First-principles data

[GGA-PBEsol] GeSi4C2 (R3m): E_form = 0.31 eV atom⁻¹
[optB88-vdW] Ti3Ge (Pm-3n): mean atomic volume = 15.9 Å^3/atom
[vdW-DF2] rhombohedral graphite (C) (R-3m), +1.5% uniaxial strain along [11-20]: total energy per atom referenced to zero strain = 5.981 meV atom⁻¹, tension-positive uniaxial stress = 13.67 GPa
[LDA] CrNb2Ta3C6 (P3m1), -3% uniaxial strain along [1-100]: computed energy band gap = 0.00 eV
[r²SCAN] SnHfSr2O6 (C2/m), at 10 GPa: a-axis lattice constant = 9.768 Å, unit-cell parameter b = 5.641 Å, c lattice constant = 5.699 Å, density = 7.395 g/cm3, mean nearest-neighbour distance = 2.114 Å, average distance from the Sn site to its 6 nearest neighbors = 2.027 Å
[rev-vdW-DF2] Ta2SnS4Te2 (P3m1): E_form = -0.75 eV atom⁻¹
[GGA-PBEsol] TlFe2S3 (Cmcm): mean atomic volume = 19.0 Å^3/atom [experimental value: volume 22.03 Å³/atom (diffraction)]
[GGA-PBEsol] NbScBa2O6 (Amm2): computed energy band gap = 1.40 eV
[TM] Zn2SiO4 (I4/mmm): computed energy band gap = 1.65 eV [experimental value: Zn2SiO4 (willemite, R-3): band gap 5.4 eV]
[PET-MAD-S 1.6 (machine-learned potential)] LaKF4 (P4/mmm): elastic tensor component C44 = 25.63 GPa, VRH Poisson's ratio = 0.271, speed of sound (longitudinal, polycrystalline) = 4.939 km/s, polycrystalline shear wave velocity = 2.769 km/s, elastic Debye temperature θD = 356.5 K
[GGA-PBEsol] PrCO (C2/m), on the lattice of LaCO: mean nearest-neighbour distance = 1.974 Å, average distance from the Pr site to its 4 nearest neighbors = 2.379 Å
[GGA-PBEsol] Cu3PtRh3 (R3m), on the lattice of Co3PtCu3: mean nearest-neighbour distance = 2.518 Å, average distance from the Rh site to its 12 nearest neighbors = 2.550 Å
[GGA-PBEsol] YLaMgO4 (Aem2) (remark: doubtful): hole effective mass (harmonic mean over directions) = 1.793 m0
[r2SCAN+rVV10] SbBS (R-3m): E_form = 0.41 eV atom⁻¹
[r²SCAN] SnPb2S2Te (P-3m1): E_form = -0.50 eV atom⁻¹
[LDA] Mo2WO8 (P-3m1), +3% biaxial strain in the (001) plane: average DOS within approximately ±0.4 eV of the Fermi level = 0.318 states/eV per atom
[GGA-PBEsol] cubic PbCsBr3, -4.5% uniaxial strain along [001]: density = 4.941 g/cm3, mean nearest-neighbour distance = 3.113 Å, shortest bond length from Cs to its first coordination sphere = 4.067 Å, distance from Cs to its farthest first-shell neighbor = 4.170 Å, average transverse strain = 0.543 % [experimental value: unstrained PbCsBr3 (orthorhombic, Pnma): density 4.87 g/cm³ (300 K)]
[HSE06+D3(BJ)] TiHf3S4Se4 (P-3m1), +1.5% biaxial strain in the (0001) plane: computed direct gap Eg,dir = 0.894 eV
[GGA-PBEsol] W2SrS6 (C2/m): effective mass of electrons = 0.47 m0
[BEEF-vdW] RuHfSi (Pnma): E_form = -0.89 eV atom⁻¹
[HSE06] InNi2 (Fd-3m): average DOS within approximately ±0.2 eV of the Fermi level = 0.587 states/eV per atom
[LDA] Pd2TiZrSi2 (R3m): computed energy band gap = 0.78 eV
[r²SCAN] NiGdSi (I4_1md): mean atomic volume = 18.4 Å^3/atom
[GGA-PBEsol] Al2Se3S2 (Cm), +1% uniaxial strain along [010]: total energy per atom referenced to zero strain = 0.619 meV atom⁻¹, tension-positive uniaxial stress = 1.024 GPa
[GGA-PBEsol] Pt2Cu3Au3 (P2/m), P2/m order with 53% unlike pairs: reflectivity R(λ = 589 nm) = 66.24 %, n at 589 nm = 1.748, k (589 nm) = 3.628, k (193 nm) = 1.573
[r²SCAN] PdMo8 (I4/mmm): mean atomic volume = 15.7 Å^3/atom
[r²SCAN] MnCu2GeS4 (I-42m), +1% biaxial strain in the (001) plane: E_onset (α = 10 μm⁻¹) = 1.956 eV, reflectivity R(λ = 589 nm) = 28.99 %, n at 589 nm = 3.205, k (589 nm) = 0.609, n at 193 nm = 2.197, k (193 nm) = 1.554
[PET-OMat-S (machine-learned potential)] Gd3S2F4 (I4/mmm), -3% uniaxial strain along [001]: mean atomic volume = 16.7 Å^3/atom
[rVV10] C26H26Br2N2O3 (P-1) (remark: doubtful): effective mass of electrons = 6.02 m0
[HISS] IrNaS2 (P-3m1): elastic tensor component C13 = 40.14 GPa, elastic tensor component C33 = 107.7 GPa, elastic tensor component C44 = 29.91 GPa, VRH Poisson's ratio = 0.267, speed of sound (longitudinal, polycrystalline) = 4.743 km/s, polycrystalline shear wave velocity = 2.673 km/s
[r²SCAN] Ru4OsCrTa6 (Immm), at 3 GPa: computed energy band gap = 0.00 eV
[HSE12s] Hg6TeSe5 (P1): computed energy band gap = 0.99 eV